compound, symmetry, system, experiment, theory, remark, average volume per atom [A^3/atom]
RhCo2Ni, Pmm2, +1.2% uniaxial strain along [010], -, DFT (PBE), -, 11.9
As1 B1 Fe1 Ni1, No. 6, under an applied pressure of 6 GPa, -, DFT (PBEsol), -, 10.6
fcc Au, -, under an applied pressure of 4 GPa, Au (Fm-3m) at ambient pressure: volume = 16.96 Å³/atom (diffraction), MACE-MPA-0 (machine-learned potential), -, 17.6
BaGa2H2, P-3m1, -3% uniaxial strain along [0001], unstrained BaGa2H2 (P-3m1): volume = 17.40 Å³/atom (diffraction), DFT (PBEsol), -, 16.5
WPt, Pmma, -, -, DFT-LDA, -, 14.8
N5 V3 Zr2, No. 166, uniaxial strain ε = -0.75% along [0001], -, DFT (PBE), -, 10.1
Al3 As1 Sb2, No. 156, -, -, DFT (PBEsol), -, 27.1
Hf2TiGeO8, P2, +0.75% uniaxial strain along [001], -, PET-MAD-S 1.6 (machine-learned potential), -, 12.4
Au8S, F-43m, at 2 GPa, -, r2SCAN meta-GGA, -, 19.4
C5 Mo1 Ti4, No. 166, uniaxial strain ε = +1% along [0001], -, GFN1-xTB (tight binding), -, 10.0
I2 Te1, No. 136, -, -, DFT-LDA, -, 44.9
gamma-HFeO2, No. 63, under an applied pressure of 10 GPa, HFeO2 (Cmcm) at ambient pressure: volume = 9.26 Å³/atom (diffraction), r2SCAN meta-GGA, not the ground state; doubtful: the cell's symmetry or starting geometry may have kept it from a lower structure, 8.3
Nb1 W1, No. 65, -, -, DFT (PBEsol), -, 16.5
GeSi3C6, Cm, +2.4% biaxial strain in the (010) plane, -, r2SCAN meta-GGA, -, 10.0
As1 O8 Ta1 Y2, No. 8, -, -, DFT (PBE), -, 12.4
Ag1 La1 O6 Pb1 Te1, No. 216, -, -, MACE-MPA-0 (machine-learned potential), -, 14.6
ordered Nb0.5Ta0.5Al3, No. 12, under biaxial strain of +2% in the (001) plane, -, DFT (PBE), -, 16.5
CoSnH3, Cmcm, -1.5% uniaxial strain along [001], -, PBE+D3(BJ), -, 9.9
Hf1 N2 W1, No. 187, -, -, DFT (PBE), -, 11.0
α-cristobalite SiO2, -, -, "volume = 14.36 Å³/atom (301 K, diffraction)", PET-OMat-S (machine-learned potential), -, 15.3
Ge1 Hf5 N8, No. 82, under biaxial strain of -0.75% in the (001) plane, -, DFT (PBE), -, 14.8
Co2 V1, No. 164, -, -, MACE-MPA-0 (machine-learned potential), -, 11.5
As2 Mg1 Si1, No. 156, -, -, PBEsol+D3, -, 23.3
ordered Cd0.75Zn0.25S, No. 215, under an applied pressure of 3 GPa, -, Stillinger-Weber (force field), -, 22.5